{"formula": "TaNO", "sg": "I41md", "case": "+0.75% biaxial strain in the (001) plane", "xc": "DFT-HSE06", "computed Eg [eV]": 2.5, "experiment": "unstrained TaNO (P21/c): band gap = 2.5 eV (approximate value)"}
{"formula": "δ-GaSe", "case": "+1% [1-100] uniaxial strain", "xc": "r2SCAN0", "computed Eg [eV]": 2.6, "experiment": "GaSe (P63mc): band gap = 2.3 eV (film, 3 layers, 77 K, scanning tunnelling spectroscopy)"}